First-principles data

- AsGa₄PSb₂ in P1, 54% unlike-species pairs, Cm ordering: LDA cell volume per atom 24 Å3/atom
- SSeSn₂ in R-3m, cell parameters taken from Pb₂SSe: PET-OMat-S (machine-learned potential) B0 35 GPa
- GdGa2AlO6 in R3, -0.75% uniaxial strain along [0001]: PBEsol average lateral strain 0.154 %
- Ag₂GaTe₄V in I-4, +3% [001] uniaxial strain: PBE calculated Eg 0.3 eV
- wurtzite GaAs in P63mc: rSCAN cell volume per atom 23 Å3/atom [measured: GaAs (F-43m): volume = 22.59 Å³/atom (diffraction)]
- Al₄Ni₃Pt in Pm: r2SCAN DOS within ~0.2 eV of EF 0.328 states/eV per atom
- B₂GaN₃ in P-6m2: PBEsol+D3 (remark: doubtful: it includes the strain energy of another functional's geometry) ΔHf -0.2 eV atom⁻¹
- C₂N₃Nb₃Zr₂ in I4mm, under biaxial strain of -1.5% in the (100) plane: PBE DOS within ~0.2 eV of EF 0.385 states/eV per atom, strain energy Es 8.245 meV atom⁻¹, ⟨σ∥⟩ (tension positive) -7.660 GPa